Simulation summary

zinc silicon nitride (No. 187), at 6 GPa / r²SCAN+rVV10 / relative change in volume ΔV/V0: -6.539 %
Tl6VNbO8 (No. 38) / PBE / mean atomic volume: 22 Å^3/atom
SnGe3S4 (C2/m) / PBE0 / computed bandgap: 0.2 eV [measured: Ge0.75Sn0.25S (Pnma): band gap 1.4 eV (nanostructure, diffuse reflectance)]
Cu2CdSnO4 (No. 12) / MACE-MPA-0 (machine-learned potential) / incompressibility: 93 GPa
chromium dibromide (No. 164) / PBE+D3(BJ) / magnetization M: 1.3 μB/atom
SnGaSbSe4, ultrathin sheet / r2SCAN (remark: doubtful) / ionization potential: 5.0 eV
ordered NiSi0.5Ge0.5 (No. 26), -0.75% [010] uniaxial strain / PBE / cell parameter a: 3.464 Å / b-axis lattice constant: 5.685 Å / cell parameter along the c axis: 5.250 Å / D_calc: 7.007 g cm⁻³ / mean NN distance: 2.315 Å / min. Ge–1NN distance: 2.342 Å
Ru2Co3Cu5 (No. 187), +2% isotropic strain within the (10-10) plane / PET-OMat-S (machine-learned potential) / ΔE vs. the undeformed cell: 8.644 meV/atom / mean in-plane normal stress in the tension-positive convention: 5.543 GPa
YScSi2O7 (C2), +1.2% biaxial strain in the (001) plane / PET-MAD-S 1.6 (machine-learned potential) / ΔE vs. the undeformed cell: 2.440 meV/atom / mean in-plane normal stress in the tension-positive convention: 2.634 GPa
Cd2SeTe (Pmn21) / PBEsol+D3 (remark: without LO-TO splitting) / highest phonon wavenumber at q = 0 (without LO–TO splitting): 202 cm-1
pyrochlore cadmium pyrotantalate, +4.5% (110) biaxial strain, out-of-plane dimension fixed / PBEsol / ΔE vs. the undeformed cell: 55.75 meV/atom / mean in-plane normal stress in the tension-positive convention: 14.48 GPa
lithium hexafluoroniobate (No. 148) / PBEsol / formation energy per atom: -3.2 eV atom⁻¹